First-principles data

ordered In₀.₅Ga₀.₅P [P3m1, No. 156], +1.5% shear deformation between [112̄0] and [11̄00]; DFT (PBEsol) (remark: without LO-TO splitting); highest Γ-point phonon frequency: 353 cm^-1 [lab value: unstrained In0.5Ga0.5P (alloy, F-43m): highest zone-centre phonon = 372 cm⁻¹ (infrared transmission)]
GaAlBaO₃Cl₂ [P6̄2c, No. 190]; PBE0@PBE; theoretical lowest direct band-gap energy E_dir: 5.548 eV